Simulation summary

| Crystal | Space group | Case | Method | Result | measured |
|---|---|---|---|---|---|
| orthorhombic InO | Pnnm | - | HSE06 | calculated band-gap energy 2.09 eV | - |
| Sc2TiB4N | R3m | - | r2SCAN | magnetic moment 0.00 μ_B/atom | - |
| rhombohedral BCa2ClN2 | R-3m | - | HSE06 | calculated band-gap energy 4.25 eV | BCa2ClN2 (Pnma): band gap = 3.99 eV (powder, diffuse reflectance) |
| hexagonal Sc2Sn3Ti3 | P63/mcm | - | r2SCAN | atomic volume 20.8 Å^3/atom | - |
| Na5Pr4Ge4O16F | I-4 | - | r2SCAN | mass density 4.92 g/cm3; signed distance to the hull of all other phases (positive above) 5 meV/atom | - |
| triclinic O9P2Sb2Tl2 | P-1 | - | r2SCAN | magnetic moment 0.00 μ_B/atom | - |
| cubic Ag3PSe4 | P-43m | - | HSE06 | calculated minimum direct energy gap 1.02 eV; mass density 5.42 g/cm3; signed distance to the hull of all other phases (positive above) 58 meV/atom | - |
| Sr2GaNbO6 | Fm-3m | (311) surface | r2SCAN | ionization potential (IP) 5.40 eV | - |